DFT results

## Cu4Mo3WO14 (P1)
DFT (PBEsol) results
remark: doubtful: the cell isn't fully relaxed
atomic volume: 12.2 Å3/atom

## Fr4Pd2SbAs (Amm2)
r2SCAN meta-GGA results
atomic volume: 41.7 Å3/atom

## Heusler SnRu2Mn
DFT (PBEsol) results
remark: not the ground state
atomic volume: 14.5 Å3/atom

## Pb4STe3 (P4/mmm)
GFN1-xTB (tight binding) results
atomic volume: 28.5 Å3/atom

## intermetallic MgLaAg (P-62m, #189)
DFT (PBEsol) results
atomic volume: 25.1 Å3/atom

## intermetallic MnIr2Co (I-4m2, #119)
MACE-MPA-0 (machine-learned potential) results
atomic volume: 13.1 Å3/atom

## intermetallic BaRhCu2 (R-3m, #166)
PET-OMAD-S (machine-learned potential) results
atomic volume: 20.9 Å3/atom

## Mo2AsP (Pmc21, #26)
HSEsol results
atomic volume: 14.8 Å3/atom

## scandium copper sulfide ScCuS2 (P3m1, #156)
HSE06 hybrid DFT results
atomic volume: 18.4 Å3/atom
measured: volume = 18.40 Å³/atom (diffraction)

## titanium vanadium carbide Ti2VC3 (I4/mmm, #139)
r2SCAN meta-GGA results
atomic volume: 9.7 Å3/atom

## intermetallic PtNi3 (R-3m, #166)
EAM (force field) results
atomic volume: 11.4 Å3/atom

## Ga4B2N4AsP (Cm)
r2SCAN meta-GGA results
atomic volume: 11.9 Å3/atom

## intermetallic CaMg5Al2 (C2/m, #12)
PET-OMat-S (machine-learned potential) results
atomic volume: 23.0 Å3/atom

## Al6Ga2N4Sb3As (Cm, #8)
PET-OMat-S (machine-learned potential) results
atomic volume: 18.6 Å3/atom

## intermetallic Rh2AgGa2 (P4/mbm, #127)
DFT (PBEsol) results
atomic volume: 14.5 Å3/atom

## beryllium cadmium selenide BeCdSe2 (Pna21, #33)
HSE06 hybrid DFT results
atomic volume: 22.2 Å3/atom

## intermetallic Fe2Pd6Cu (Fmmm, #69)
DFT (PBEsol) results
atomic volume: 13.7 Å3/atom

## lanthanum iridium rhodium oxide La6IrRhO14 (C2/m, #12)
HSE06 hybrid DFT results
remark: doubtful
atomic volume: 14.4 Å3/atom

## Ga4Al4Ti4CdLi3 (Fmm2, #42)
HISS results
atomic volume: 15.4 Å3/atom

## barium titanium oxide (C2/m, #12)
HSE06 hybrid DFT results
atomic volume: 16.5 Å3/atom
measured: BaTiO3 (R3m): volume = 12.83 Å³/atom (diffraction)

## PdTeI (P42/mmc, #131)
DFT (PBEsol) results
atomic volume: 29.1 Å3/atom

## tantalum tungsten boride Ta2WB6 (R-3m, #166)
MS-PBEl results
atomic volume: 9.0 Å3/atom

## yttrium scandium aluminum nitride YSc3Al2N6 (Pm, #6)
DFT (PBEsol) results
atomic volume: 11.3 Å3/atom

## PbCd2STe2 (P3m1)
DFT (PBEsol) results
atomic volume: 34.4 Å3/atom

## Y3As2PO12 (C222, #21)
r2SCAN meta-GGA results
atomic volume: 22.1 Å3/atom

## scandium oxyiodide (C2/m, #12)
r2SCAN+D3(BJ) results
atomic volume: 22.3 Å3/atom

## intermetallic HfSc5Rh4In6 (Amm2, #38)
r2SCAN meta-GGA results
atomic volume: 19.7 Å3/atom

## InAl4P4As (R3m)
PET-OMAD-S+D3(BJ) (machine-learned potential) results
atomic volume: 21.3 Å3/atom

## TaCsAs2O8 (C2/m, #12)
r2SCAN meta-GGA results
atomic volume: 17.9 Å3/atom

## intermetallic MgZr3Co2 (P4/mmm, #123)
PET-OMat-S (machine-learned potential) results
atomic volume: 18.4 Å3/atom

## intermetallic NbMoAl2 (P4mm, #99)
r2SCAN meta-GGA results
atomic volume: 16.2 Å3/atom

## CuIn2Cl2Br2 (I4/mmm, #139)
PET-OMAD-S (machine-learned potential) results
atomic volume: 25.0 Å3/atom